Calculated properties

Crystal	Space group	System	measured	Functional	Remark	Result
In3Al3AsSb5	Pm	-	-	PET-OMAD-S (machine-learned potential)	-	lowest Γ-point phonon frequency excluding acoustic modes (imaginary reported as negative) 30.02 cm⁻¹
GaAl4P4As	R3m	-	-	PBEsol	-	lowest Γ-point phonon frequency excluding acoustic modes (imaginary reported as negative) 55.81 cm⁻¹
Ti2CdPb	Pmmm	-	-	PET-OMAD-S (machine-learned potential)	-	lowest Γ-point phonon frequency excluding acoustic modes (imaginary reported as negative) 72.69 cm⁻¹
B2 ScRu	Pm-3m	+3% [110] uniaxial strain	-	SevenNet-l3i5 (machine-learned potential)	-	lowest Γ-point phonon frequency excluding acoustic modes (imaginary reported as negative) 152.9 cm⁻¹
germanium dioxide	P6422	at the lattice parameters of TiO2	-	PBEsol	-	lowest Γ-point phonon frequency excluding acoustic modes (imaginary reported as negative) 89.45 cm⁻¹
SrHfP2	R-3m	under 1 GPa pressure	-	SevenNet-l3i5 (machine-learned potential)	-	lowest Γ-point phonon frequency excluding acoustic modes (imaginary reported as negative) 81.58 cm⁻¹
ordered Ga0.4Al0.6P0.8As0.2	R3m	-	-	PET-MAD-S 1.6 (machine-learned potential)	-	lowest Γ-point phonon frequency excluding acoustic modes (imaginary reported as negative) 56.07 cm⁻¹
tetragonal zirconia	-	+1.2% equibiaxial strain in (001)	-	rigid-ion Morse (force field)	doubtful	lowest Γ-point phonon frequency excluding acoustic modes (imaginary reported as negative) 407.2 cm⁻¹
ScGaSb2	P3m1	-	-	PBEsol	-	lowest Γ-point phonon frequency excluding acoustic modes (imaginary reported as negative) 21.58 cm⁻¹
ordered In0.5Al0.5Sb	P-4m2	[100] axis strained by +1%, remaining dimensions unchanged	-	PET-MAD-S 1.6 (machine-learned potential)	-	lowest Γ-point phonon frequency excluding acoustic modes (imaginary reported as negative) 50.23 cm⁻¹
lithium iodate	P63	-	electronic permittivity = 3.61 (in the basal plane, measured optical dielectric tensor), refractive index = 1.86 (single crystal), size of the birefringence = 0.1406 (α, single crystal, at 1060 nm)	PBE	-	lowest Γ-point phonon frequency excluding acoustic modes (imaginary reported as negative) 81.66 cm⁻¹; one-third of the trace of the high-frequency dielectric tensor 3.639; isotropically averaged refractive index n(λ → ∞) 1.908; optical anisotropy Δn (ne − no) -0.142
La3YN	Pm-3m	at the lattice parameters of La3InN	-	PBEsol	-	lowest Γ-point phonon frequency excluding acoustic modes (imaginary reported as negative) 72.05 cm⁻¹
ordered Hg0.25Zn0.75Se	Cm	-	-	Stillinger-Weber (force field)	-	lowest Γ-point phonon frequency excluding acoustic modes (imaginary reported as negative) 60.52 cm⁻¹
LuYTi2O6	P4/mmm	-	-	SevenNet-0 (machine-learned potential)	-	lowest Γ-point phonon frequency excluding acoustic modes (imaginary reported as negative) -309.0 cm⁻¹
LaPtAl3	I4mm	-	-	PBE	-	lowest Γ-point phonon frequency excluding acoustic modes (imaginary reported as negative) 75.44 cm⁻¹
SiGe	R-3m	-1.5% biaxial strain in the (11-20) plane	-	LDA	-	lowest Γ-point phonon frequency excluding acoustic modes (imaginary reported as negative) 73.96 cm⁻¹
ordered SbTa0.5Nb0.5S4	-	nanosheet, biaxial strain ε∥ = -1%	-	PBE	-	lowest Γ-point phonon frequency excluding acoustic modes (imaginary reported as negative) -27.93 cm⁻¹
thorium dioxide	Fm-3m	+2% equibiaxial strain in (001)	unstrained ThO2 (Fm-3m): electronic permittivity = 4.3 (square of refractive index above lattice frequencies), refractive index = 2.135 (single crystal, at 435.8 nm, immersion)	PBEsol	-	lowest Γ-point phonon frequency excluding acoustic modes (imaginary reported as negative) 258.1 cm⁻¹; one-third of the trace of the high-frequency dielectric tensor 4.869; isotropically averaged refractive index n(λ → ∞) 2.207; optical anisotropy Δn (ne − no) -0.036
HgZnS2	R3m	-	-	LDA	-	lowest Γ-point phonon frequency excluding acoustic modes (imaginary reported as negative) 35.57 cm⁻¹
HfSSe	P-3m1	-	-	optB88-vdW	-	lowest Γ-point phonon frequency excluding acoustic modes (imaginary reported as negative) -28.91 cm⁻¹
ordered InP0.625As0.375	Pm	-	-	SevenNet-0+D3(BJ) (machine-learned potential)	-	lowest Γ-point phonon frequency excluding acoustic modes (imaginary reported as negative) 51.18 cm⁻¹
HfGeSi	Fdd2	-	-	PET-MAD-S 1.6 (machine-learned potential)	-	lowest Γ-point phonon frequency excluding acoustic modes (imaginary reported as negative) 106.4 cm⁻¹
NiAs-type manganese selenide	-	-	-	r2SCAN	doubtful: the differences between the cells may be largely numerical noise or rounding	lowest Γ-point phonon frequency excluding acoustic modes (imaginary reported as negative) 70.52 cm⁻¹
ordered W0.5Mo0.5O3	P4mm	-	-	PBEsol	-	lowest Γ-point phonon frequency excluding acoustic modes (imaginary reported as negative) -129.1 cm⁻¹